Calculated properties

According to LDA, PtMgSr3O6 (R-3c) (uniaxial strain ε = -1.6% along [1-100]) has a lattice constant a of 9.377 Å, a lattice constant c of 11.05 Å, a density of 6.777 g/cm³, a mean distance to the nearest neighbour of 2.131 Å, a shortest distance from Mg to its first shell of neighbours of 2.130 Å and a longest distance from Mg to its first shell of neighbours of 2.141 Å. Experimentally, unstrained PtMgSr3O6 (K4CdCl6 type, R-3c) has a = 9.648, c = 11.117 Å (powder, X-ray Rietveld refinement). At the GGA-PBEsol level, ZnGeN2 (zinc germanium nitride) (R-3m) shows a lattice constant a of 2.955 Å, a lattice constant c of 15.05 Å, a density of 7.270 g/cm³ and a mean distance to the nearest neighbour of 2.077 Å. At the GGA-PBEsol level, GeSc2SeTe3 (Imm2) (uniaxial strain ε = +0.75% along [001]) shows a lattice constant a of 5.705 Å, a lattice constant b of 5.797 Å, a lattice constant c of 11.31 Å, a density of 5.544 g/cm³, a mean distance to the nearest neighbour of 2.756 Å and a shortest distance from Ge to its first shell of neighbours of 2.582 Å. According to r²SCAN, ordered Mg0.5Cd0.5In2Se4 (F-43m) has a lattice constant a of 11.39 Å, a density of 5.516 g/cm³ and a mean distance to the nearest neighbour of 2.664 Å. At the GGA-PBE level, Al3Ag (C2/m) shows a lattice constant a of 9.528 Å, a lattice constant b of 2.895 Å, a lattice constant c of 4.960 Å, a density of 4.651 g/cm³, a mean distance to the nearest neighbour of 2.853 Å and a β of the conventional cell of 99.83 °. At the PBE+U level, Sn5HfCr4O15 (Cm) shows a lattice constant a of 10.14 Å, a lattice constant b of 5.590 Å, a lattice constant c of 11.80 Å and a β of the conventional cell of 102.1 °. At the GGA-PBE level, In2BAs3 (P3m1) shows a lattice constant a of 4.068 Å, a lattice constant c of 10.17 Å, a density of 5.299 g/cm³, a mean distance to the nearest neighbour of 2.389 Å, a shortest distance from In to its first shell of neighbours of 2.594 Å and a longest distance from In to its first shell of neighbours of 2.665 Å. At the PBE+U level, La2YMn2O7 (Cmcm) shows a lattice constant a of 21.57 Å, a lattice constant b of 5.553 Å and a lattice constant c of 5.520 Å. According to r²SCAN, Ti3Bi (P63/mmc) has a lattice constant a of 5.951 Å, a lattice constant c of 4.831 Å, a density of 7.905 g/cm³ and a mean distance to the nearest neighbour of 2.878 Å. According to GGA-PBEsol, Hf3W3Zr2C4 (P3m1) (+1.2% biaxial strain in the (0001) plane) has a lattice constant a of 3.181 Å, a lattice constant c of 20.20 Å, a density of 12.36 g/cm³, a mean distance to the nearest neighbour of 2.349 Å, a shortest distance from Hf to its first shell of neighbours of 2.208 Å and a longest distance from Hf to its first shell of neighbours of 2.256 Å. At the GGA-PBEsol level, B1 ferrous oxide shows a lattice constant a of 4.241 Å, a density of 6.256 g/cm³, a mean distance to the nearest neighbour of 2.121 Å, a shortest distance from Fe to its first shell of neighbours of 2.121 Å and a longest distance from Fe to its first shell of neighbours of 2.121 Å. Experiment gives it a = 4.334 Å (B1) and a density of 5.7 g/cm³ (wüstite). At the GGA-PBEsol level, Sr2AsF (P4/mmm) (-3% biaxial strain in the (001) plane) shows a lattice constant a of 4.848 Å, a lattice constant c of 4.109 Å, a density of 4.628 g/cm³, a mean distance to the nearest neighbour of 2.612 Å, a shortest distance from As to its first shell of neighbours of 3.177 Å and a longest distance from As to its first shell of neighbours of 3.177 Å. According to GGA-PBE, ordered GeS0.75Se1.25 (C2) has a lattice constant a of 11.25 Å, a lattice constant b of 5.941 Å, a lattice constant c of 11.12 Å, a density of 3.851 g/cm³, a mean distance to the nearest neighbour of 2.318 Å and a β of the conventional cell of 114.9 °. At the PBE+U level, V2ZnLi2O7 (P-421m) shows a lattice constant a of 8.397 Å and a lattice constant c of 5.369 Å. At the PBE+D3(BJ) level, Fe2Sr3O5Br2 (I4/mmm) shows a lattice constant a of 3.925 Å, a lattice constant c of 25.56 Å, a density of 5.183 g/cm³, a mean distance to the nearest neighbour of 2.306 Å, a shortest distance from Sr to its first shell of neighbours of 2.537 Å and a longest distance from Sr to its first shell of neighbours of 2.870 Å. Measurements on it find a = 3.955, c = 25.415 Å (diffraction). At the GGA-PBEsol level, ordered Zr0.25Ti0.75Si2 (Cm) shows a lattice constant a of 7.120 Å, a lattice constant b of 7.165 Å, a lattice constant c of 7.080 Å, a density of 4.365 g/cm³, a mean distance to the nearest neighbour of 2.497 Å and a β of the conventional cell of 104.6 °. According to PBE+D3(BJ), Sb3AsSe3 (R3m) (uniaxial strain ε = -1.2% along [1-100]) has a lattice constant a of 10.21 Å, a lattice constant c of 6.571 Å, a density of 5.653 g/cm³, a mean distance to the nearest neighbour of 2.487 Å, a shortest distance from Se to its first shell of neighbours of 2.406 Å and a longest distance from Se to its first shell of neighbours of 2.593 Å. At the r²SCAN level, TaNbW2 (Pmmm) shows a lattice constant a of 3.223 Å, a lattice constant b of 4.550 Å, a lattice constant c of 4.586 Å, a density of 15.84 g/cm³ and a mean distance to the nearest neighbour of 2.788 Å. At the GGA-PBEsol level, Ag2SrSi2 (I4/mmm) (under biaxial strain of +2% in the (001) plane) shows a lattice constant a of 4.427 Å, a lattice constant c of 10.19 Å, a density of 5.979 g/cm³, a mean distance to the nearest neighbour of 2.646 Å, a shortest distance from Sr to its first shell of neighbours of 3.341 Å and a longest distance from Sr to its first shell of neighbours of 3.375 Å. When unstrained Ag2SrSi2 (I4/mmm) is measured, a = 4.383, c = 10.464 Å (X-ray powder diffraction). When unstrained Ag2SrSi2 (ThCr2Si2 type, I4/mmm) is measured, the density is 5.94 g/cm³ (X-ray density, X-ray diffraction). At the PBE+D3(BJ) level, MgI2 (magnesium iodide) (R-3m) shows a lattice constant a of 4.124 Å, a lattice constant c of 20.55 Å, a density of 4.578 g/cm³, a mean distance to the nearest neighbour of 2.912 Å, a shortest distance from I to its first shell of neighbours of 2.912 Å and a longest distance from I to its first shell of neighbours of 2.912 Å. When MgI2 (P-3m1) is measured, the density is 4.43 g/cm³ (298 K). According to r2SCAN+D3(BJ), paraelectric antimony sulfide iodide (uniaxial strain ε = +1.2% along [010]) has a lattice constant a of 8.626 Å, a lattice constant b of 4.130 Å, a lattice constant c of 10.19 Å, a density of 5.137 g/cm³, a mean distance to the nearest neighbour of 2.686 Å and a shortest distance from S to its first shell of neighbours of 2.474 Å. In experiments on SbSI (Pnma), a = 8.49, b = 4.16, c = 10.1 Å (diffraction, on the paper's own axes). In experiments on unstrained SbSI (Pnma), the density is 5.33 g/cm³ (308 K, X-ray). According to GGA-PBE, Ti3YLa2O9 (P-3m1) (at p = 2 GPa) has a lattice constant a of 5.548 Å, a lattice constant c of 6.774 Å, a density of 6.018 g/cm³, a mean distance to the nearest neighbour of 2.111 Å, a shortest distance from Ti to its first shell of neighbours of 1.957 Å and a longest distance from Ti to its first shell of neighbours of 1.962 Å. According to r2SCAN+rVV10, alpha-germanium monoselenide (uniaxial strain ε = -0.75% along [001]) has a lattice constant a of 11.02 Å, a lattice constant b of 3.815 Å, a lattice constant c of 4.501 Å, a density of 5.325 g/cm³, a mean distance to the nearest neighbour of 2.555 Å and a shortest distance from Se to its first shell of neighbours of 2.555 Å. Experimentally, GeSe (Pnma) has a = 10.818, b = 3.833, c = 4.388 Å (powder XRD, on the paper's own axes). Experimentally, unstrained GeSe (orthorhombic, Pnma) has a density of 5.529 g/cm³. At the GGA-PBE level, TlCl (Fm-3m) shows a lattice constant a of 6.521 Å, a density of 5.745 g/cm³, a mean distance to the nearest neighbour of 3.261 Å, a shortest distance from Tl to its first shell of neighbours of 3.261 Å and a longest distance from Tl to its first shell of neighbours of 3.261 Å. Measurements on it find a density of 6.37 g/cm³ (NaCl structure). Measurements on TlCl (Fm-3m) find a = 6.3 Å (film).